Crystal & Symmetry & System & Theory & Remark & Result & lab value \\
\hline
LaFeSe3 & R3m & - & PBE & - & average DOS within approximately ±0.4 eV of the Fermi level 0.661 states/eV per atom & - \\
WCrO4 & P-421m & (110) plane strained biaxially by +1.5% & PET-OMat-S (machine-learned potential) & doubtful: it relaxed to a cell whose proportions differ from the given one's by over 8% & E_strained − E_unstrained 7.820 meV per atom; mean biaxial stress (tension positive) 7.185 GPa & - \\
ZnCdSSe & Pm & -2% uniaxial strain along [010] & HSE06@PBE & - & computed direct gap Eg,dir 1.757 eV & Cd0.5Zn0.5S0.5Se0.5 (wurtzite, P63mc): band gap = 2.45 eV (film, 300 K, optical transmission) \\
PdNi3Si4 & Pm & - & r2SCAN & - & average DOS within approximately ±0.2 eV of the Fermi level 0.288 states/eV per atom & - \\
ordered Hf0.5Ti0.5N & C2/m & (001) plane strained biaxially by +0.8% & r2SCAN & - & average DOS within approximately ±0.2 eV of the Fermi level 0.401 states/eV per atom; E_strained − E_unstrained 2.325 meV per atom; mean biaxial stress (tension positive) 4.497 GPa & - \\
Ba2PdO3 & Immm & +1.5% biaxial strain in the (001) plane & PBEsol & - & average DOS within approximately ±0.2 eV of the Fermi level 0.165 states/eV per atom; E_strained − E_unstrained 4.529 meV per atom; mean biaxial stress (tension positive) 2.831 GPa & - \\
CuAu-type Ga0.5In0.5P & - & (001) plane strained biaxially by +1.6% & PET-OMat-S (machine-learned potential) & - & volume 23.9 Å3/atom & - \\
InGa3P3As & Cm & -1% biaxial strain in the (001) plane & PBEsol & - & computed VBM–CBM gap 0.93 eV & - \\
Al3NPAs & P3m1 & - & PBEsol & - & crystal density 3.165 g/cm3; average nearest-neighbor distance ⟨dNN⟩ 2.148 Å; cell length a 3.653 Å; c-axis length 9.117 Å; avg. 1NN shell distance (Al site) 2.227 Å & - \\
Cu2AuSn & Fm-3m & at the lattice parameters of Cu2NiSn & r2SCAN & - & average nearest-neighbor distance ⟨dNN⟩ 2.600 Å; mean Au-site bond distance (CN = 8) 2.600 Å & - \\
In2GaP2As & P3m1 & - & GFN1-xTB (tight binding) & - & bulk elastic modulus 64 GPa & - \\
ordered ZnGa0.5Al1.5O4 & Cm & - & revPBE & doubtful & mh* (harmonic average over directions) 2.045 m_e & - \\